Relaxed structures from a DFT study of interstitial Pt in Si2CN4 (Aea2)

They can include metastable forms and reference structures, such as a clean host or a free molecule. Learned potentials proposed many of the starting structures, and made any amorphous part.

A periodic cell (C24N96PtSi48, charge -2), relaxed in r2SCAN:
169
Lattice="0 -13.9259 0 0 0 -14.5487 10.9346 -6.963 -7.2743" pbc="T T T"
N 10.874 -19.684 -21.572
N 10.553 -8.064 -21.556
N 10.261 -17.064 -21.09
Si 7.672 -18.071 -19.406
Si 10.416 -16.74 -19.416
Si 8.74 -9.771 -19.412
C 10.915 -13.91 -19.159
C 8.19 -6.963 -19.163
N 10.755 -15.105 -19.115
N 8.327 -8.159 -19.115
N 8.019 -5.77 -19.121
N 8.889 -17.098 -18.66
N 7.517 -10.739 -18.653
N 10.248 -10.129 -18.645
Si 8.735 -16.749 -16.986
Si 7.677 -11.104 -16.984
Si 4.926 -9.802 -16.967
Si 10.409 -9.769 -16.976
Si 5.994 -4.15 -16.98
C 10.928 -20.879 -16.723
N 8.354 -15.123 -16.705
C 8.208 -13.927 -16.749
N 8.064 -12.73 -16.73
N 5.314 -8.173 -16.7
N 10.768 -8.148 -16.682
C 5.476 -6.979 -16.737
N 5.641 -5.784 -16.713
N 7.516 -17.716 -16.233
N 10.248 -17.097 -16.232
C 2.627 -13.873 -16.248
N 6.162 -10.764 -16.229
N 3.421 -10.17 -16.234
N 8.893 -10.141 -16.224
N 4.784 -3.188 -16.232
Si 7.68 -18.07 -14.557
Si 4.931 -16.794 -14.553
Si 10.404 -16.742 -14.559
Si 0.504 -11.185 -14.55
Si 6.008 -11.139 -14.554
Si 3.245 -9.838 -14.557
Si 2.186 -4.182 -14.555
Si 8.735 -9.785 -14.55
N 5.274 -15.155 -14.263
N 10.773 -15.112 -14.293
Pt 2.331 -14.454 -14.332
C 5.495 -13.968 -14.313
C 0.323 -13.946 -14.304
N 5.741 -12.789 -14.306
N 2.922 -8.198 -14.289
N 8.365 -8.158 -14.284
C 2.698 -7.014 -14.324
C 8.216 -6.963 -14.32
N 2.469 -5.831 -14.3
N 8.067 -5.768 -14.296
N 6.174 -17.725 -13.802
N 8.891 -17.098 -13.805
N 2.031 -10.777 -13.812
N 7.517 -10.747 -13.8
N 4.773 -10.198 -13.809
N 10.248 -10.138 -13.797
N 0.688 -3.764 -13.806
N 3.462 -3.316 -13.79
C 2.591 -13.897 -12.402
Si 8.725 -16.747 -12.124
Si 2.197 -11.205 -12.142
Si 7.67 -11.099 -12.122
Si 4.914 -9.809 -12.139
Si 10.406 -9.773 -12.118
Si 0.533 -4.127 -12.136
Si 5.979 -4.145 -12.125
Si 3.235 -2.771 -12.149
N 2.829 -15.108 -11.955
C 10.932 -20.876 -11.903
N 8.343 -15.118 -11.878
C 8.194 -13.922 -11.898
N 8.047 -12.726 -11.862
N 5.295 -8.172 -11.906
N 10.775 -8.146 -11.873
C 5.455 -6.976 -11.919
N 0.132 -5.751 -11.861
N 5.617 -5.781 -11.879
N 2.552 -12.784 -11.761
N 7.501 -17.71 -11.379
N 10.239 -17.095 -11.38
N 0.688 -10.736 -11.378
N 6.156 -10.744 -11.376
N 3.408 -10.162 -11.393
N 8.891 -10.138 -11.376
N 2.047 -3.795 -11.376
N 4.766 -3.171 -11.382
Si 7.662 -18.063 -9.699
Si 10.412 -16.757 -9.694
Si 4.921 -16.731 -9.714
Si 0.536 -11.108 -9.717
Si 5.998 -11.102 -9.7
Si 3.259 -9.794 -9.727
Si 8.738 -9.771 -9.694
Si 2.202 -4.141 -9.71
N 10.754 -15.116 -9.451
C 5.455 -13.916 -9.464
C 10.906 -13.921 -9.479
N 2.897 -8.159 -9.457
N 8.307 -8.155 -9.481
C 2.734 -6.964 -9.474
C 8.171 -6.959 -9.479
N 5.299 -15.11 -9.427
N 0.13 -12.72 -9.404
N 5.633 -12.725 -9.425
N 2.571 -5.77 -9.426
N 8.002 -5.766 -9.448
N 6.145 -17.692 -8.952
N 8.883 -17.101 -8.957
N 7.515 -10.744 -8.953
N 4.775 -10.135 -8.957
N 2.039 -10.733 -8.947
N 10.249 -10.119 -8.95
N 0.689 -3.78 -8.946
N 3.419 -3.183 -8.943
Si 8.745 -16.75 -7.277
Si 2.202 -11.091 -7.277
Si 7.678 -11.102 -7.275
Si 4.933 -9.772 -7.282
Si 10.415 -9.683 -7.265
Si 0.539 -4.133 -7.27
Si 5.994 -4.125 -7.275
Si 3.266 -2.808 -7.273
C 8.169 -13.934 -7.053
C 5.457 -6.947 -7.051
N 2.892 -15.107 -7.015
N 8.323 -15.128 -7.026
C 2.736 -13.912 -7.044
N 2.58 -12.717 -7.011
N 8.005 -12.74 -7.023
N 5.301 -8.142 -7.027
C 0.004 -6.955 -7.042
N 0.17 -5.762 -7.004
N 5.606 -5.751 -7.017
N 7.51 -17.708 -6.529
N 0.688 -10.734 -6.528
N 6.154 -10.733 -6.531
N 8.898 -10.166 -6.521
N 3.419 -10.122 -6.525
N 2.048 -3.769 -6.514
N 4.776 -3.162 -6.514
Si 6.003 -11.092 -4.855
Si 4.929 -16.727 -4.833
Si 0.534 -11.091 -4.848
Si 3.26 -9.772 -4.842
Si 2.211 -4.111 -4.829
N 5.335 -15.108 -4.582
C 5.479 -13.912 -4.612
N 0.135 -12.717 -4.621
N 5.645 -12.719 -4.594
N 2.92 -8.13 -4.595
C 2.759 -6.935 -4.615
N 2.604 -5.739 -4.582
N 6.151 -17.712 -4.106
N 2.034 -10.715 -4.099
N 4.782 -10.132 -4.104
N 0.685 -3.779 -4.098
N 3.412 -3.126 -4.08
N 2.588 -12.791 -2.355
Si 2.199 -11.181 -2.422
Si 0.524 -4.135 -2.414
Si 3.241 -2.754 -2.381
N 0.115 -5.761 -2.182
N 2.853 -15.121 -1.974
N 0.686 -10.753 -1.683
N 2.054 -3.83 -1.688

A periodic cell (C24N96PtSi48, charge -4), relaxed in r2SCAN:
169
Lattice="0 -13.9259 0 0 0 -14.5487 10.9346 -6.963 -7.2743" pbc="T T T"
N 10.253 -17.127 -21.09
Pt 9.777 -6.627 -20.567
Si 7.711 -18.199 -19.416
Si 10.385 -16.763 -19.418
C 8.411 -7.178 -19.369
Si 8.657 -9.707 -19.345
N 8.247 -5.86 -19.267
N 10.733 -15.109 -19.164
C 10.891 -13.911 -19.192
N 7.947 -8.25 -18.815
N 8.88 -17.139 -18.651
N 7.54 -10.895 -18.667
N 10.218 -10.108 -18.628
Si 8.714 -16.797 -16.979
Si 7.668 -11.146 -16.974
Si 4.906 -9.831 -16.99
Si 10.395 -9.801 -16.953
Si 5.939 -4.167 -16.967
N 8.359 -15.16 -16.707
C 8.176 -13.969 -16.703
N 5.178 -8.176 -16.711
C 5.381 -6.987 -16.716
C 10.927 -6.989 -16.734
N 7.992 -12.779 -16.631
N 10.773 -8.182 -16.645
N 5.553 -5.791 -16.643
N 7.477 -17.741 -16.23
N 10.227 -17.148 -16.213
N 6.167 -10.738 -16.226
N 3.426 -10.274 -16.235
N 8.896 -10.204 -16.204
N 4.743 -3.127 -16.243
C 0.776 -13.936 -15.016
Si 7.64 -18.082 -14.551
Si 4.894 -16.735 -14.564
Si 0.564 -11.096 -14.629
Si 5.991 -11.097 -14.552
Si 3.267 -9.799 -14.595
Si 10.411 -16.814 -14.523
N 0.384 -12.758 -14.549
Si 8.743 -9.803 -14.532
Si 2.158 -4.165 -14.549
N 2.941 -8.142 -14.438
N 0.039 -0.992 -14.445
N 10.816 -15.169 -14.308
C 5.413 -13.913 -14.311
N 5.595 -12.722 -14.304
N 8.328 -8.175 -14.338
C 2.693 -6.968 -14.325
C 8.165 -6.981 -14.329
N 7.976 -5.79 -14.28
N 5.243 -15.105 -14.243
N 2.444 -5.798 -14.151
N 6.128 -17.692 -13.816
N 8.871 -17.126 -13.82
N 7.501 -10.754 -13.797
N 2.035 -10.666 -13.781
N 4.775 -10.13 -13.795
N 10.257 -10.121 -13.779
N 0.671 -3.709 -13.791
N 3.409 -3.227 -13.789
Si 8.733 -16.747 -12.141
Si 2.186 -11.089 -12.138
Si 7.651 -11.114 -12.114
Si 4.919 -9.774 -12.113
Si 10.384 -9.674 -12.071
Si 0.485 -4.102 -12.136
Si 5.996 -4.116 -12.131
Si 3.244 -2.832 -12.124
N 8.329 -15.12 -11.966
C 8.105 -13.941 -11.953
N 2.876 -15.119 -11.886
C 2.708 -13.924 -11.924
N 7.851 -12.768 -11.897
N 2.561 -12.726 -11.895
N 5.233 -8.134 -11.864
C 5.439 -6.945 -11.901
N 5.616 -5.754 -11.898
N 0.114 -5.75 -11.884
N 10.597 -8.092 -11.735
N 10.8 -19.721 -11.639
N 7.479 -17.648 -11.401
N 10.26 -17.002 -11.415
N 0.688 -10.725 -11.364
N 6.137 -10.724 -11.359
N 8.898 -10.263 -11.379
N 3.41 -10.154 -11.354
N 2.013 -3.778 -11.361
N 4.758 -3.18 -11.367
C 10.238 -6.921 -11.271
C 8.998 -6.872 -10.178
Si 7.81 -18.183 -9.761
Si 8.778 -9.61 -9.77
N 8.566 -5.684 -9.84
Si 4.991 -16.794 -9.685
Si 10.38 -16.688 -9.73
Si 0.518 -11.126 -9.702
Si 6.052 -11.081 -9.673
Si 3.256 -9.828 -9.671
N 8.488 -7.99 -9.708
Si 2.2 -4.157 -9.695
C 10.809 -13.857 -9.495
N 0.163 -12.76 -9.473
N 10.923 -12.66 -9.484
C 2.726 -6.996 -9.47
N 2.557 -5.802 -9.477
N 5.347 -15.141 -9.42
N 10.667 -15.048 -9.442
C 5.556 -13.947 -9.446
N 5.768 -12.756 -9.42
N 2.889 -8.19 -9.41
N 6.207 -17.807 -8.983
N 8.862 -17.028 -8.961
N 7.536 -10.599 -8.95
N 2.02 -10.772 -8.922
N 4.76 -10.204 -8.921
N 10.258 -10.077 -8.941
N 0.694 -3.804 -8.927
N 3.453 -3.23 -8.94
Si 8.735 -16.707 -7.288
Si 7.754 -10.98 -7.289
Si 10.464 -9.59 -7.307
Si 6.054 -4.187 -7.294
Si 3.284 -2.893 -7.255
Si 2.162 -11.176 -7.237
Si 4.918 -9.821 -7.244
Si 0.519 -4.154 -7.236
C 8.287 -13.84 -7.053
N 2.575 -12.807 -7.074
N 8.171 -12.634 -7.066
N 2.93 -15.188 -6.996
N 8.408 -15.045 -6.983
C 2.739 -13.999 -7.047
N 5.2 -8.173 -7.018
C 0.002 -7.003 -7.046
C 5.489 -7.002 -7.032
N 0.123 -5.8 -7.017
N 5.738 -5.824 -6.986
N 7.521 -17.67 -6.516
N 0.647 -10.858 -6.487
N 6.197 -10.734 -6.522
N 3.401 -10.219 -6.5
N 8.925 -9.967 -6.507
N 2.057 -3.849 -6.508
N 4.791 -3.266 -6.515
Si 6.007 -11.159 -4.863
Si 4.944 -16.818 -4.827
Si 0.422 -11.291 -4.762
Si 3.202 -9.882 -4.811
Si 2.199 -4.149 -4.8
C 5.482 -13.993 -4.665
N 5.578 -12.791 -4.694
N 5.407 -15.197 -4.6
N 2.824 -8.224 -4.573
C 2.696 -7.019 -4.594
N 2.565 -5.814 -4.569
N 6.159 -17.824 -4.105
N 2.017 -10.9 -4.093
N 4.771 -10.198 -4.114
N 0.693 -3.74 -4.095
N 3.41 -3.152 -4.061
Si 2.149 -11.29 -2.395
Si 0.501 -4.105 -2.42
Si 3.139 -2.698 -2.351
N 2.381 -12.881 -2.011
N 2.502 -15.214 -1.797
N 0.703 -10.594 -1.703
N 2.061 -3.945 -1.694
C 1.982 -14.031 -1.533

A periodic cell (C24N96PtSi48, charge -3, atomic moments summing to 0.7 μB), relaxed in r2SCAN:
169
Lattice="0 -13.9259 0 0 0 -14.5487 10.9346 -6.963 -7.2743" pbc="T T T"
N 10.253 -17.105 -21.083
Si 7.671 -18.092 -19.401
Si 10.435 -16.772 -19.406
Si 8.745 -9.817 -19.404
C 8.191 -6.987 -19.166
N 10.741 -15.118 -19.144
N 8.404 -8.174 -19.142
N 7.932 -5.809 -19.13
N 8.898 -17.138 -18.662
N 7.491 -10.744 -18.649
N 10.208 -10.23 -18.619
Si 8.762 -16.779 -16.987
Si 7.676 -11.116 -16.976
Si 4.939 -9.784 -16.975
Si 10.414 -9.707 -16.965
Si 6 -4.136 -16.974
C 8.194 -13.953 -16.77
C 5.48 -6.96 -16.756
N 8.366 -15.146 -16.738
N 8.014 -12.76 -16.748
N 5.336 -8.157 -16.738
N 5.622 -5.764 -16.72
N 10.702 -8.129 -16.561
N 7.513 -17.712 -16.228
N 10.264 -17.136 -16.244
N 6.152 -10.756 -16.23
N 8.886 -10.169 -16.219
N 3.425 -10.111 -16.23
N 4.776 -3.184 -16.226
Si 7.669 -18.079 -14.553
Si 10.41 -16.773 -14.582
Si 8.739 -9.779 -14.562
Si 4.935 -16.727 -14.547
N 0.137 -12.764 -14.452
Si 0.533 -11.192 -14.532
Si 5.989 -11.094 -14.547
Si 3.249 -9.761 -14.542
Si 2.197 -4.083 -14.528
N 5.396 -15.115 -14.369
N 10.769 -15.134 -14.309
C 5.494 -13.915 -14.338
N 5.633 -12.72 -14.283
N 2.937 -8.106 -14.323
C 8.191 -6.973 -14.305
C 2.76 -6.913 -14.334
N 8.02 -5.779 -14.28
N 2.597 -5.717 -14.299
N 8.328 -8.169 -14.247
C 0.121 -13.943 -13.918
N 6.154 -17.709 -13.805
N 8.895 -17.116 -13.807
N 2.045 -10.706 -13.802
N 7.511 -10.746 -13.805
N 10.239 -10.17 -13.791
N 4.782 -10.113 -13.81
N 0.676 -3.747 -13.807
N 3.424 -3.12 -13.798
Si 8.735 -16.755 -12.132
Si 2.233 -11.168 -12.128
Si 7.656 -11.107 -12.133
Si 4.918 -9.781 -12.124
Si 10.393 -9.791 -12.125
Si 0.543 -4.117 -12.132
Si 5.985 -4.137 -12.126
Si 3.26 -2.661 -12.109
N 8.365 -15.124 -11.882
C 2.447 -13.905 -11.886
C 8.197 -13.931 -11.907
N 2.866 -12.675 -11.869
N 8.039 -12.737 -11.874
N 5.366 -8.166 -11.872
N 10.766 -8.162 -11.87
C 0.028 -6.968 -11.915
C 5.508 -6.971 -11.902
C 10.932 -6.967 -11.897
N 0.249 -5.782 -11.907
N 5.661 -5.776 -11.874
Pt 0.495 -0.377 -11.921
N 3.206 -14.969 -11.837
N 7.512 -17.709 -11.38
N 10.246 -17.107 -11.375
N 0.707 -10.751 -11.379
N 6.145 -10.755 -11.38
N 8.881 -10.156 -11.379
N 3.399 -10.06 -11.392
N 2.047 -3.721 -11.385
N 4.773 -3.2 -11.371
C 0.123 -13.972 -9.884
Si 7.666 -18.079 -9.704
Si 10.407 -16.758 -9.69
Si 4.929 -16.741 -9.713
Si 0.536 -11.243 -9.72
Si 5.977 -11.118 -9.708
Si 3.24 -9.768 -9.716
Si 8.72 -9.795 -9.699
Si 2.193 -4.111 -9.724
N 10.734 -15.112 -9.46
C 5.471 -13.937 -9.454
C 10.932 -13.924 -9.478
N 8.275 -8.177 -9.505
C 8.17 -6.978 -9.496
C 2.751 -6.937 -9.464
N 8.023 -5.782 -9.459
N 2.6 -5.74 -9.467
N 5.352 -15.136 -9.388
N 5.633 -12.743 -9.421
N 2.913 -8.131 -9.392
N 0.187 -12.802 -9.301
N 6.15 -17.719 -8.955
N 8.884 -17.115 -8.954
N 7.496 -10.765 -8.956
N 2.043 -10.734 -8.954
N 4.769 -10.136 -8.962
N 0.682 -3.799 -8.956
N 10.217 -10.167 -8.948
N 3.421 -3.171 -8.945
Si 8.747 -16.775 -7.27
Si 2.193 -11.114 -7.299
Si 7.666 -11.121 -7.28
Si 4.926 -9.79 -7.29
Si 10.392 -9.678 -7.271
Si 0.531 -4.147 -7.291
Si 5.995 -4.147 -7.283
Si 3.258 -2.809 -7.279
N 10.592 -8.058 -7.23
C 8.168 -13.955 -7.052
C 0.006 -6.977 -7.053
N 2.905 -15.113 -6.982
N 8.328 -15.149 -7.021
C 2.744 -13.918 -7.024
N 7.997 -12.762 -7.023
N 2.615 -12.721 -6.973
N 5.309 -8.165 -7.005
C 5.459 -6.969 -7.046
N 0.179 -5.783 -7.003
N 5.602 -5.773 -7.022
N 7.507 -17.731 -6.528
N 6.141 -10.757 -6.534
N 0.695 -10.741 -6.519
N 8.877 -10.178 -6.525
N 3.413 -10.136 -6.534
N 2.042 -3.78 -6.522
N 4.775 -3.183 -6.525
Si 4.934 -16.746 -4.852
Si 0.533 -11.108 -4.851
Si 5.99 -11.099 -4.857
Si 3.257 -9.783 -4.862
Si 2.194 -4.131 -4.847
N 5.301 -15.116 -4.596
C 5.454 -13.921 -4.623
N 0.164 -12.737 -4.591
N 5.609 -12.727 -4.591
N 2.897 -8.148 -4.599
C 2.736 -6.954 -4.622
N 2.579 -5.759 -4.585
N 6.154 -17.702 -4.102
N 2.043 -10.735 -4.102
N 4.771 -10.134 -4.107
N 0.684 -3.782 -4.093
N 3.418 -3.169 -4.098
Si 2.197 -11.081 -2.416
Si 0.52 -4.128 -2.407
Si 3.263 -2.8 -2.418
N 2.935 -15.093 -2.17
C 2.758 -13.9 -2.203
N 2.616 -12.705 -2.207
N 0.197 -5.772 -2.172
N 0.706 -10.71 -1.671
N 2.038 -3.753 -1.673

A periodic cell (C24N96PtSi48, charge -1, atomic moments summing to 0.7 μB), relaxed in r2SCAN with forces of up to 0.11 eV/Å left:
169
Lattice="0 -13.9259 0 0 0 -14.5487 10.9346 -6.963 -7.2743" pbc="T T T"
N 10.729 -8.142 -21.556
C 10.891 -6.946 -21.57
N 10.228 -17.046 -21.084
Si 7.672 -18.11 -19.406
Si 10.384 -16.728 -19.404
Si 8.733 -9.811 -19.403
C 10.932 -13.922 -19.151
N 10.741 -15.111 -19.078
N 8.365 -8.185 -19.129
C 8.192 -6.993 -19.129
N 8.018 -5.802 -19.055
N 8.883 -17.134 -18.651
N 7.509 -10.755 -18.638
N 10.248 -10.16 -18.644
Si 8.726 -16.76 -16.982
Si 7.663 -11.119 -16.968
Si 4.928 -9.784 -16.978
Si 10.402 -9.794 -16.972
Si 5.996 -4.148 -16.981
C 10.926 -6.97 -16.752
N 8.343 -15.136 -16.716
C 8.186 -13.941 -16.741
N 8.029 -12.746 -16.697
N 5.319 -8.161 -16.719
N 10.768 -8.165 -16.713
C 5.463 -6.965 -16.745
N 5.612 -5.769 -16.708
N 7.513 -17.731 -16.229
N 10.242 -17.113 -16.229
N 6.148 -10.749 -16.219
N 8.889 -10.158 -16.218
N 3.413 -10.12 -16.222
N 4.795 -3.166 -16.226
Si 7.665 -18.081 -14.553
Si 10.402 -16.756 -14.552
Si 0.493 -11.085 -14.552
Si 2.212 -4.117 -14.556
Si 4.947 -16.742 -14.549
Si 5.988 -11.101 -14.543
Si 3.249 -9.761 -14.548
Si 8.734 -9.797 -14.543
N 5.339 -15.121 -14.276
N 10.783 -15.132 -14.298
C 5.48 -13.924 -14.306
N 5.622 -12.728 -14.274
N 8.371 -8.167 -14.287
N 2.896 -8.134 -14.265
C 8.207 -6.973 -14.316
C 2.742 -6.937 -14.312
N 8.043 -5.779 -14.286
N 2.606 -5.74 -14.288
N 0.115 -12.712 -14.246
N 6.155 -17.72 -13.797
N 8.881 -17.111 -13.813
N 2.023 -10.73 -13.809
N 7.505 -10.749 -13.793
N 10.249 -10.157 -13.797
N 4.768 -10.134 -13.799
N 0.707 -3.748 -13.793
N 3.435 -3.162 -13.795
Si 8.737 -16.763 -12.13
Si 2.188 -11.097 -12.139
Si 7.667 -11.118 -12.116
Si 4.929 -9.787 -12.121
Si 10.402 -9.796 -12.117
Si 0.542 -4.142 -12.129
Si 5.999 -4.147 -12.117
Si 3.27 -2.81 -12.121
N 2.902 -15.109 -11.853
N 8.396 -15.128 -11.877
C 2.735 -13.915 -11.893
C 8.217 -13.937 -11.893
N 2.567 -12.722 -11.873
N 8.032 -12.745 -11.867
N 5.311 -8.164 -11.851
N 10.763 -8.169 -11.87
C 5.472 -6.969 -11.882
N 0.2 -5.772 -11.864
N 5.634 -5.776 -11.852
N 7.507 -17.706 -11.373
N 10.217 -17.186 -11.381
N 6.15 -10.752 -11.371
N 0.677 -10.738 -11.386
N 3.412 -10.142 -11.379
N 8.883 -10.148 -11.369
N 2.051 -3.774 -11.368
N 4.78 -3.18 -11.372
Si 7.714 -18.027 -9.689
Si 4.955 -16.752 -9.695
Si 10.439 -16.691 -9.73
Si 0.523 -11.11 -9.714
Si 6.005 -11.113 -9.691
Si 3.259 -9.791 -9.701
Si 8.736 -9.779 -9.688
Si 2.211 -4.148 -9.697
C 5.473 -13.93 -9.458
N 0.15 -12.738 -9.457
C 2.728 -6.972 -9.467
C 8.245 -6.935 -9.465
N 5.307 -15.123 -9.442
C 10.916 -13.992 -9.415
N 5.62 -12.734 -9.425
N 2.881 -8.167 -9.433
N 8.365 -8.138 -9.443
N 2.574 -5.777 -9.443
N 8.128 -5.732 -9.434
N 8.893 -16.992 -8.951
N 2.038 -10.759 -8.96
N 4.773 -10.151 -8.955
N 10.267 -10.128 -8.966
N 6.178 -17.716 -8.95
N 7.514 -10.75 -8.933
N 0.696 -3.784 -8.945
N 3.44 -3.197 -8.947
Pt 9.659 -13.284 -8.109
Si 7.671 -11.189 -7.253
Si 2.199 -11.127 -7.284
Si 4.932 -9.796 -7.277
Si 10.397 -9.784 -7.281
Si 0.542 -4.153 -7.269
Si 6.011 -4.169 -7.277
Si 3.284 -2.835 -7.272
Si 8.669 -16.685 -7.245
C 2.727 -13.948 -7.051
C 5.411 -6.969 -7.064
N 2.885 -15.142 -7.013
C 8.223 -14.022 -7.048
N 2.562 -12.755 -7.034
N 5.272 -8.163 -7.031
C 0.006 -6.974 -7.047
N 0.163 -5.779 -7.018
N 5.534 -5.771 -7.041
N 7.83 -12.805 -6.788
N 7.952 -15.229 -6.738
N 7.55 -17.844 -6.548
N 0.684 -10.767 -6.537
N 6.154 -10.73 -6.519
N 3.417 -10.17 -6.531
N 8.893 -10.177 -6.524
N 2.061 -3.799 -6.527
N 4.803 -3.178 -6.526
Si 4.95 -16.74 -4.852
Si 0.534 -11.119 -4.856
Si 5.999 -11.117 -4.855
Si 3.268 -9.787 -4.858
Si 2.208 -4.149 -4.844
N 2.958 -8.147 -4.652
C 5.448 -13.927 -4.593
N 0.228 -12.759 -4.608
N 5.614 -12.733 -4.567
C 2.753 -6.962 -4.633
N 2.575 -5.771 -4.577
C 0.025 -0.018 -4.629
N 5.255 -15.115 -4.539
N 6.162 -17.718 -4.107
N 2.039 -10.729 -4.102
N 4.776 -10.158 -4.098
N 0.699 -3.774 -4.104
N 3.436 -3.186 -4.104
N 0.203 -8.198 -2.56
Si 2.187 -11.084 -2.422
Si 0.561 -4.164 -2.426
Si 3.283 -2.794 -2.433
N 2.944 -15.086 -2.186
C 2.767 -13.895 -2.207
N 2.598 -12.703 -2.167
N 0.419 -5.813 -2.219
N 0.666 -10.767 -1.678
N 2.058 -3.718 -1.667

A periodic cell (C24N96PtSi48, charge +1, atomic moments summing to 0.9 μB), relaxed in r2SCAN:
169
Lattice="0 -13.9259 0 0 0 -14.5487 10.9346 -6.963 -7.2743" pbc="T T T"
N 10.768 -8.15 -21.575
N 10.23 -17.094 -21.085
Si 7.666 -18.102 -19.407
Si 10.358 -16.697 -19.416
Si 8.706 -9.809 -19.411
N 10.623 -15.013 -19.198
C 8.213 -6.989 -19.162
N 8.371 -8.183 -19.123
N 8.063 -5.793 -19.138
N 8.869 -17.108 -18.655
N 7.5 -10.78 -18.658
N 10.203 -10.207 -18.647
Si 8.711 -16.777 -16.969
Si 7.674 -11.135 -16.98
Si 4.933 -9.835 -17.008
Si 10.398 -9.794 -16.98
Si 5.99 -4.198 -16.978
N 5.272 -8.203 -16.751
N 10.803 -8.165 -16.766
C 5.445 -7.011 -16.758
N 8.337 -15.154 -16.688
C 8.193 -13.957 -16.731
N 8.057 -12.759 -16.715
N 5.609 -5.817 -16.696
N 3.43 -10.238 -16.256
N 7.503 -17.761 -16.224
N 10.229 -17.137 -16.226
N 6.16 -10.768 -16.234
N 8.893 -10.163 -16.226
N 4.776 -3.215 -16.237
Si 4.944 -16.719 -14.581
Si 5.985 -11.099 -14.557
Si 3.275 -9.787 -14.616
N 2.891 -8.117 -14.61
Si 7.638 -18.112 -14.544
Si 10.381 -16.788 -14.549
Si 0.531 -11.099 -14.538
Si 8.734 -9.818 -14.547
Si 2.232 -4.105 -14.541
N 5.38 -15.106 -14.367
C 2.816 -6.95 -14.369
N 10.738 -15.161 -14.274
C 0.026 -13.921 -14.289
C 5.462 -13.904 -14.344
N 5.544 -12.703 -14.263
N 8.387 -8.187 -14.285
C 8.171 -7.002 -14.294
N 0.227 -12.732 -14.213
N 7.947 -5.817 -14.237
N 2.754 -5.729 -14.137
N 6.125 -17.708 -13.802
N 8.87 -17.16 -13.801
N 7.501 -10.774 -13.801
N 2.037 -10.648 -13.8
N 10.245 -10.202 -13.801
N 4.778 -10.086 -13.815
N 0.7 -3.782 -13.812
N 3.414 -3.079 -13.812
Si 8.707 -16.81 -12.125
Si 7.655 -11.165 -12.13
Si 2.217 -10.95 -12.118
Si 10.403 -9.846 -12.122
Si 4.977 -9.745 -12.136
Si 0.559 -4.063 -12.128
Si 5.941 -4.119 -12.13
Si 3.286 -2.645 -12.144
N 3.057 -14.916 -11.953
Pt 2.944 -5.881 -12.047
C 8.156 -13.997 -11.891
C 2.842 -13.733 -11.901
N 7.998 -12.8 -11.884
N 5.559 -8.15 -11.912
C 5.474 -6.952 -11.937
C 10.924 -7.027 -11.906
C 0.058 -6.909 -11.918
N 0.518 -5.772 -11.868
N 5.342 -5.732 -11.905
N 8.307 -15.193 -11.84
N 2.65 -12.547 -11.793
N 10.771 -8.222 -11.85
N 7.478 -17.796 -11.389
N 10.226 -17.172 -11.385
N 6.135 -10.778 -11.385
N 0.696 -10.613 -11.38
N 8.885 -10.21 -11.381
N 3.427 -9.938 -11.38
N 4.77 -3.102 -11.369
N 1.986 -3.467 -11.34
N 2.736 -5.699 -9.897
Si 7.644 -18.127 -9.704
Si 10.389 -16.802 -9.713
Si 4.951 -16.718 -9.679
Si 0.535 -11.083 -9.729
Si 5.985 -11.105 -9.699
Si 8.739 -9.831 -9.711
Si 3.278 -9.707 -9.674
Si 2.212 -4.022 -9.726
N 0.218 -12.738 -9.553
C 2.824 -6.894 -9.583
N 10.745 -15.171 -9.458
C 10.916 -13.979 -9.458
C 0.038 -13.932 -9.543
C 8.176 -7.018 -9.469
N 5.33 -15.109 -9.371
C 5.452 -13.91 -9.421
N 5.569 -12.712 -9.402
N 8.372 -8.206 -9.449
N 7.973 -5.83 -9.431
N 2.939 -8.054 -9.289
N 6.139 -17.733 -8.954
N 8.875 -17.168 -8.968
N 7.512 -10.785 -8.96
N 2.044 -10.687 -8.972
N 10.257 -10.177 -8.957
N 4.791 -10.098 -8.954
N 0.695 -3.812 -8.956
N 3.436 -3.157 -8.919
Si 8.71 -16.774 -7.301
Si 2.198 -11.112 -7.304
Si 7.676 -11.139 -7.284
Si 4.943 -9.796 -7.26
Si 10.399 -9.778 -7.292
Si 0.539 -4.185 -7.278
Si 5.983 -4.167 -7.274
Si 3.261 -2.821 -7.239
N 8.307 -15.154 -7.062
C 8.188 -13.955 -7.062
C 2.721 -13.939 -7.057
N 2.573 -12.744 -7.105
C 0.001 -7.011 -7.054
N 0.211 -5.823 -7.059
N 2.865 -15.133 -6.957
N 8.076 -12.755 -6.999
C 5.457 -6.986 -7.014
N 5.577 -5.786 -7.024
N 5.33 -8.183 -6.946
N 7.507 -17.748 -6.536
N 0.681 -10.784 -6.544
N 6.155 -10.792 -6.541
N 3.417 -10.165 -6.538
N 8.889 -10.153 -6.54
N 2.051 -3.828 -6.526
N 4.782 -3.186 -6.518
Si 0.516 -11.167 -4.872
Si 5.995 -11.159 -4.867
Si 3.248 -9.835 -4.858
Si 2.201 -4.203 -4.85
Si 4.936 -16.784 -4.837
C 5.469 -13.976 -4.598
N 0.141 -12.794 -4.63
N 5.636 -12.783 -4.6
N 2.865 -8.218 -4.57
C 2.722 -7.022 -4.611
N 2.576 -5.826 -4.59
N 5.303 -15.168 -4.53
N 6.149 -17.767 -4.104
N 2.03 -10.813 -4.119
N 4.77 -10.198 -4.127
N 0.685 -3.854 -4.097
N 3.416 -3.232 -4.106
Si 2.183 -11.177 -2.445
Si 0.532 -4.206 -2.418
Si 3.26 -2.873 -2.437
C 2.69 -13.997 -2.193
N 2.52 -12.805 -2.173
N 2.849 -15.191 -2.148
N 0.152 -5.823 -2.116
N 0.681 -10.787 -1.676
N 2.062 -3.865 -1.675
